First-principles data

Q: What does r2SCAN+rVV10 give for Ba2NBr (R-3m)?
A: The shear modulus is 20 GPa and the Young's modulus is 52 GPa.

Task: estimate the r²SCAN result for ZnGaAlTe4 (No. 82).
Answer: enthalpy of formation -0.52 eV/atom

Q: What does r2SCAN+D4 give for LuBiTe2S (No. 160)?
A: The enthalpy of formation is -1.03 eV/atom.

Task: estimate the r²SCAN result for cadmium disulfate (No. 14).
Answer: calculated density 3.15 g cm⁻³, ΔE vs. competing phases 8 meV atom⁻¹ and cohesive energy Ec 4.09 eV/atom

Q: What does r²SCAN give for NaLi2Fe3O6 (C2/m)?
A: The theoretical smallest direct band-gap energy Eg,dir is 1.29 eV.

Q: What does r2SCAN+U give for NaNiTc2O6 (No. 12)?
A: The calculated density is 4.79 g cm⁻³ and the ΔE vs. competing phases is 115 meV atom⁻¹.

Task: estimate the r2SCAN+rVV10 result for RbRh4As4 (No. 87).
Answer: calculated density 7.05 g cm⁻³, cohesive energy Ec 4.47 eV/atom and DOS at the Fermi level 0.557 per eV per atom

Q: What does r2SCAN+rVV10 give for Ruddlesden-Popper barium orthostannate?
A: The calculated density is 6.68 g cm⁻³, the ΔE vs. competing phases is -28 meV atom⁻¹ and the cohesive energy Ec is 5.46 eV/atom.
In the lab, Ba2SnO4 (I4/mmm) shows a density of 6.4 g/cm³ (nanostructure, experimental, nanocrystalline powder, hydrostatic in toluene).

Task: estimate the HSE result for TlSbB2O6 (Ama2).
Answer: theoretical smallest direct band-gap energy Eg,dir 5.08 eV

Q: What does r2SCAN+rVV10 give for RbFeTe2 (No. 15)?
A: The enthalpy of formation is -0.63 eV/atom.

Q: What does r2SCAN+rVV10 give for tin hypothiodiphosphate (No. 1)?
A: The volume per atom is 24.4 Å³ per atom.
In experiments on Sn2P2S6 (P21/c), the volume is 22.66 Å³/atom (diffraction).

Q: What does r²SCAN give for K2C3O7 (No. 1)?
A: The volume per atom is 14.5 Å³ per atom.

Q: What does r2SCAN+rVV10 give for LuAu3Te3 (No. 167)?
A: The volume per atom is 26.8 Å³ per atom.

Q: What does r2SCAN+U give for U2O5 (Cm)?
A: The net spin moment is 0.21 μB per atom.

Q: What does r²SCAN give for Ru3Sn (Pm-3n)?
A: The calculated density is 11.13 g cm⁻³, the ΔE vs. competing phases is 447 meV atom⁻¹, the cohesive energy Ec is 5.15 eV/atom and the DOS at the Fermi level is 0.89 per eV per atom.

Q: What does r2SCAN+rVV10 give for Pb2Ni5O12 (No. 10)?
A: The volume per atom is 13.2 Å³ per atom.

Task: estimate the r2SCAN+rVV10 result for Cs2(ClO4)2·H2O (P1).
Answer: enthalpy of formation -0.84 eV/atom

Task: estimate the r2SCAN+U, with Eu²⁺ and U = 5 eV result for EuPdGa2 (No. 63).
Answer: position of the lowest unoccupied 4f level (r2SCAN+U) 8.8 eV and energy position of the topmost occupied 4f state from r²SCAN+U -1.5 eV

Q: What does HSE give for PZT 50/50 (No. 160)?
A: The theoretical smallest direct band-gap energy Eg,dir is 3.86 eV.

Task: estimate the HSE result for Sr2GaNbO6 (I4/m).
Answer: volume per atom 12.2 Å³ per atom

Q: What does r²SCAN give for hexagonal CoNiP (P-62m)?
A: The volume per atom is 10.5 Å³ per atom.

Task: estimate the r²SCAN result for FeSb (Cmcm).
Answer: net spin moment 0.00 μB per atom

Task: estimate the r²SCAN result for NaTmF4 (No. 31) (remark: 4f levels left out).
Answer: theoretical band gap 8.26 eV

Q: What does GGA-PBE give for Zr2TiZn (No. 225)?
A: The enthalpy of formation is -0.03 eV/atom.